We ran PBEsol on In$_8$GaSi (No. 1) and found that its ρ is 7.029 g cm⁻³, its mean nearest-neighbor separation is 2.888 Å, its unit cell dimension a is 5.778 Å, its b-axis length is 5.902 Å, its cell parameter along the c axis is 7.832 Å and its mean Ga–neighbor distance (12 nearest neighbors) is 3.273 Å.
When a neutral Pd-on-Ca antisite defect (Pd$_{\mathrm{Ca}}$) in Ca$_2$PdNi$_3$As$_4$ (No. 115) (30-atom supercell) is calculated with r2SCAN, the electronic density of states near the Fermi level (within about 0.4 eV) is 0.555 states/eV per atom.
We ran r2SCAN-L on Zr$_5$V$_2$C$_2$N$_5$ (No. 1) and found that its electronic density of states near the Fermi level (within about 0.4 eV) is 0.394 states/eV per atom.
We ran PBEsol on Sc6GeS5 (C2/m) and found that its electronic density of states near the Fermi level (within about 0.4 eV) is 0.429 states/eV per atom, its polycrystalline shear modulus in the Voigt-Reuss-Hill approximation is 60.80 GPa, its aggregate Young's modulus Y (VRH) is 152.4 GPa, its ν$_H$ is 0.253, its polycrystalline longitudinal elastic wave velocity v$_l$ is 6.819 km s⁻¹ and its polycrystalline transverse sound velocity is 3.920 km s⁻¹.
When Fe$_4$NiAl$_3$ (No. 65) is calculated with EAM (force field), the V/N is 13.0 Å³ per atom.
When the AgBS$_2$(001) surface (No. 15) (thickness t = 9.2 Å) is calculated with BEEF-vdW, the computed band gap E$_g$ is 1.93 eV.
We ran r2SCAN on Ta$_3$NbW$_2$Ru$_2$ (No. 25) (remark: doubtful: the average over energy may be far from the value at the Fermi level itself, and can even change the other way) and found that its electronic density of states near the Fermi level (within about 0.4 eV) is 0.485 states/eV per atom.
We ran LDA on the Zr$_2$TiSi$_2$(100) surface (No. 127) (thickness t = 13.6 Å) and found that its workfunction is 3.74 eV.
We ran r2SCAN on a neutral Mg-on-Pd antisite in Mg10LaPd2 (P-1) (26-atom cell) and found that its electronic density of states near the Fermi level (within about 0.4 eV) is 0.485 states/eV per atom.
We ran r2SCAN on La$_2$Ir$_2$Al$_2$Ga (No. 12) and found that its electronic density of states near the Fermi level (within about 0.4 eV) is 0.565 states/eV per atom, its polycrystalline shear modulus in the Voigt-Reuss-Hill approximation is 42.90 GPa, its aggregate Young's modulus Y (VRH) is 113.1 GPa, its ΔE$_{mix}$ vs. C2/m La$_2$Ir$_2$Al$_3$ and C2/m La$_2$Ir$_2$Ga$_3$ is 4.647 meV per atom, its ν$_H$ is 0.319 and its polycrystalline longitudinal elastic wave velocity v$_l$ is 4.247 km s⁻¹.
When the Ta$_3$Mo(010) surface (No. 11) (thickness t = 9.2 Å) is calculated with r2SCAN+D3(BJ)+SOC (remark: doubtful: it includes the strain energy of another functional's geometry), the surface formation energy is 3.15 J/m².
When the Sc$_3$Au$_2$Ga$_4$(001) surface (No. 12) (thickness t = 14.6 Å) is calculated with HSE06 (remark: doubtful: it includes the strain energy of another functional's geometry), the surface formation energy is 1.13 J/m².
We ran PET-OMat-S (machine-learned potential) on a Bi atom occupying a Ge lattice site (Bi$_{\mathrm{Ge}}$) in TiMoSiGe (No. 25) (on 1 of 8 sublattice sites) and found that its substitution energy E$_{sub}$ is 1.76 eV.
When a Sb atom occupying a Sn lattice site (Sb$_{\mathrm{Sn}}$) in Na$_2$ZnSn$_2$S$_6$ (No. 43) (on 1 of 8 sublattice sites) is calculated with vdW-DF2 (remark: doubtful: it includes the strain energy of another functional's geometry), the substitution energy E$_{sub}$ is 1.17 eV.
We ran PBEsol on TiMnCu$_4$Ga$_2$ (No. 123) and found that its electronic density of states near the Fermi level (within about 0.4 eV) is 0.393 states/eV per atom, its spin polarisation in the vicinity of the Fermi level is 7.14 % and its largest local spin magnetic moment μ$_{spin}$ is 3.476 μB.
When the neutral Ge self-interstitial (Ge$_{\mathrm{i}}$) in SnGe$_5$Si$_8$ (No. 160) (42-atom supercell) is calculated with optB88-vdW, the electronic density of states near the Fermi level (within about 0.4 eV) is 0.128 states/eV per atom.
We ran WC on the Ba$_2$ScO$_4$(100) surface (No. 139) (thickness t = 4.1 Å) (remark: doubtful: it includes the strain energy of another functional's geometry) and found that its surface formation energy is 0.78 J/m².
When RuAg$_2$SOF$_4$ (No. 8) is calculated with PBEsol+DMFT, the computed band gap E$_g$ is 0.45 eV.
When a neutral interstitial Kr atom (Kr$_{\mathrm{i}}$) in H$_4$CoO$_2$Br$_2$ (No. 12) (27-atom supercell) is calculated with SOGGA11-X (remark: doubtful), the computed largest eigenvalue gap in the neighborhood of the Fermi level is 6.301 eV.
We ran SevenNet-0 (machine-learned potential) on Ba$_3$LaO$_4$ (No. 12) and found that its bulk elastic modulus is 66 GPa.
We ran PBEsol on YSc$_4$ (No. 139) and found that its V/N is 25.0 Å³ per atom.
We ran r2SCAN on the (10-10) surface of HfN (P63/mmc) (5.4 Å film) and found that its workfunction is 3.99 eV. Measurements on HfN (Fm-3m) find a work function of 3.7 eV.
We ran r2SCAN+SOC on a neutral In vacancy (V$_{\mathrm{In}}$) in MgIr$_2$In (No. 225) (32-atom supercell, referenced to the pure elements) (remark: doubtful) and found that its defect formation energy is 4.31 eV.
We ran LDA on Fe6AlGaSi4 (P6/mmm, hexagonal) and found that its computed band gap E$_g$ is 0.00 eV.
We ran PBEsol on a Zr atom occupying a Hf lattice site (Zr$_{\mathrm{Hf}}$) (3-fold site) in ordered Hf$_2$Se$_{0.5}$S$_{0.5}$ (No. 187) (on 1 of 16 sublattice sites) and found that its substitution energy E$_{sub}$ is -0.08 eV.
When the CdZn$_2$Te$_3$(100) surface (No. 36) (thickness t = 13.1 Å) is calculated with HSE06, the valence band maximum below the vacuum level is 5.88 eV.
When TiMo$_2$Si$_2$Ge$_4$ (No. 5) is calculated with HSE06, the electronic density of states near the Fermi level (within about 0.4 eV) is 0.246 states/eV per atom and the ΔE$_{mix}$ vs. C222 TiMo$_2$Ge$_6$ and C222 TiMo$_2$Si$_6$ is 24.22 meV per atom.
We ran r2SCAN on a neutral Co vacancy (V$_{\mathrm{Co}}$) (site 3 of 3) in La$_2$Co$_3$NiSi$_4$ (No. 115) (30-atom supercell, referenced to the pure elements) and found that its defect formation energy is 1.47 eV.
When HfZr$_2$N (No. 71) is calculated with PET-OMAD-S (machine-learned potential), the V/N is 17.5 Å³ per atom.
We ran PBEsol on the (11-20) surface of Co4NiCu2 (R-3m) (6.2 Å film) and found that its electronic density of states near the Fermi level (within about 0.2 eV) is 0.978 states/eV per atom, its spin polarisation in the vicinity of the Fermi level is -60.72 % and its largest local spin magnetic moment μ$_{spin}$ is 1.867 μB.
We ran LDA on TiPo (No. 194) and found that its V/N is 22.4 Å³ per atom. Experiment gives it a volume of 22.66 Å³/atom (diffraction).
When HgZn3S3Se (R3m) is calculated with Stillinger-Weber (force field), the frequency of the lowest Γ-point optical mode (negative values denote imaginary frequencies) is 45.31 cm⁻¹.